{"compound": "InGa5P4As2", "space_group": "Pm", "system": "neutral Ga vacancy (site 1 of 5), 24-atom cell", "method": "DFT-HSE06", "theoretical largest energy gap near the Fermi level [eV]": 1.371, "theoretical HOMO-LUMO energy gap ΔEHL [eV]": 0.000}
{"compound": "Cs3RbLi2Sb2", "space_group": "Pm", "method": "DFT-r2SCAN", "heat of formation [eV atom⁻¹]": -0.62}
{"compound": "V2CoGa", "space_group": "P4/mmm", "system": "neutral Co-on-Ga antisite, 32-atom cell", "method": "r2SCAN+rVV10", "electronic density of states near the Fermi level (within about 0.4 eV) [states/eV per atom]": 0.978}
{"compound": "BaAuIn2Ge", "space_group": "I4mm", "method": "OFR2", "remark": "doubtful: it includes the strain energy of another functional's geometry", "heat of formation [eV atom⁻¹]": -0.57}
{"compound": "Y4N2S2Se", "space_group": "C2/m", "system": "neutral Se-on-S antisite, 27-atom cell, from the pure elements", "method": "LAK", "remark": "doubtful: it includes the strain energy of another functional's geometry", "ΔEf [eV]": 0.64}
{"compound": "LaSe2", "space_group": "C2/m", "system": "Sb substituting for Se (next to 4 La and 1 Se), 1 in 16", "method": "PBEsol+D3(BJ)", "remark": "doubtful: the moment doesn't fit the electron count, so bands are partly filled on this k-mesh", "theoretical largest energy gap near the Fermi level [eV]": 0.783, "theoretical HOMO-LUMO energy gap ΔEHL [eV]": 0.000, "measured": "LaSe2 (P21/c): band gap 1.06 eV (film, optical transmission)"}
{"compound": "Cd3ZnSe3Te", "space_group": "Cm", "system": "(010) surface, 6.4 Å film", "method": "r2SCAN+rVV10", "remark": "doubtful: it includes the strain energy of another functional's geometry", "surface energy per unit area [J m⁻²]": 0.41}
{"compound": "CsRb3Cd2Sn2Te8", "space_group": "P222", "method": "DFT-r2SCAN", "mean atomic volume [A^3/atom]": 38.2}
{"compound": "Cu2CdSnTe4", "space_group": "I-42m", "system": "Se substituting for Te, 1 in 16", "method": "DFT-HSE06", "remark": "doubtful", "theoretical largest energy gap near the Fermi level [eV]": 0.650}
{"compound": "BaMgAgGe2", "space_group": "I-4m2", "system": "substitutional Sn impurity at the Ge site, 1 in 10", "method": "BEEF-vdW", "electronic density of states near the Fermi level (within about 0.4 eV) [states/eV per atom]": 0.296}
{"compound": "Al3B3P4As2", "space_group": "Cm", "system": "In substituting for Al (site 1 of 3), 1 in 6", "method": "DFT-r2SCAN", "substitution energy [eV]": 1.35}
{"compound": "PdAu3In", "space_group": "C2/c", "system": "Cd substituting for In, 1 in 6", "method": "DFT-PBEsol", "electronic density of states near the Fermi level (within about 0.4 eV) [states/eV per atom]": 0.300}
{"compound": "MgZrN2 (001) surface", "space_group": "Pnma", "system": "11.1 Å film", "method": "HISS", "E_vac − E_CBM [eV]": 1.55}
{"compound": "YSc4Ir5", "space_group": "P4/mmm", "method": "DFT-PBEsol", "bulk modulus K [GPa]": 174}
{"compound": "CaMgSb", "space_group": "I4/mmm", "method": "DFT-PBEsol", "bulk modulus K [GPa]": 46}
{"compound": "CaAuAgIn (110) surface", "space_group": "F-43m", "system": "7.3 Å film", "method": "DFT (LDA)", "remark": "doubtful: it includes the strain energy of another functional's geometry", "surface energy per unit area [J m⁻²]": 0.86}
{"compound": "LuLi5", "space_group": "C2/m", "method": "DFT-HSE06", "heat of formation [eV atom⁻¹]": 0.10}
{"compound": "Ti2RhCuAl8", "space_group": "P4/mmm", "system": "substitutional Hg impurity at the Al site (next to 5 Al, 2 Rh and 2 Ti), 1 in 16", "method": "PET-MAD-S 1.6 (machine-learned potential)", "substitution energy [eV]": 0.76}
{"compound": "KLaSn2O6", "space_group": "P4/mmm", "method": "DFT-PBEsol", "mean atomic volume [A^3/atom]": 13.4}
{"compound": "Mg4La2PtAg", "space_group": "Amm2", "method": "r2SCAN+D3(BJ)", "theoretical energy gap [eV]": 0.00}
{"compound": "Hf2TiMoSi2", "space_group": "P21/m", "method": "r2SCAN+SOC", "remark": "doubtful: it includes the strain energy of another functional's geometry", "heat of formation [eV atom⁻¹]": -0.76}
{"compound": "MgCd2Zn3Se6", "space_group": "P3m1", "system": "neutral Cd vacancy (site 2 of 2), 36-atom cell", "method": "DFT-PBEsol", "remark": "doubtful: the moment doesn't fit the electron count, so bands are partly filled on this k-mesh", "net μ_spin per cell [μ_B]": 0.546, "highest spin magnetic moment among all atomic sites [μ_B]": 0.064}
{"compound": "TiNbO4", "system": "(110) film, about 7 Å thick ({100} on the underlying tetragonal axes), with S for the outermost O", "method": "PBEsol+DMFT", "maximum PM-phase persistent d-shell moment [μ_B]": 0.344, "largest instantaneous d-shell magnetic moment [μ_B]": 1.556, "quasiparticle mass renormalisation": 1.324}
{"compound": "Al3GaS4Se2", "space_group": "Cm", "method": "DFT-r2SCAN", "theoretical energy gap [eV]": 2.95}